{"formula": "PdIn", "sg": "Pm-3m", "case": "+1.5% uniaxial strain along [111]", "xc": "r2SCAN meta-GGA", "average volume per atom [Å3/atom]": 18}
{"formula": "Al3In3Y2", "sg": "Pmmm", "xc": "DFT (PBEsol)", "average volume per atom [Å3/atom]": 21}
{"formula": "VNi6Bi", "sg": "P4/mmm", "case": "-1% biaxial strain in the (001) plane", "xc": "HISS", "average volume per atom [Å3/atom]": 12}
{"formula": "C6N6O3", "sg": "P63/m", "case": "P = 2 GPa", "xc": "rVV10", "average volume per atom [Å3/atom]": 12}
{"formula": "LaCo2B2", "sg": "I4/mmm", "case": "-3% biaxial strain in the (001) plane", "xc": "r2SCAN meta-GGA", "average volume per atom [Å3/atom]": 13}
{"formula": "SnGeSe4", "sg": "C2", "xc": "r2SCANh", "average volume per atom [Å3/atom]": 30}
{"formula": "wurtzite InP", "sg": "P63mc", "case": "+0.75% uniaxial strain along [1-100]", "xc": "DFT (PBEsol)", "average volume per atom [Å3/atom]": 25, "expt.": "unstrained InP (F-43m): volume = 25.03 Å³/atom (diffraction)"}
{"formula": "Ca3PIBr2", "sg": "P4/mmm", "xc": "SevenNet-0 (machine-learned potential)", "average volume per atom [Å3/atom]": 31}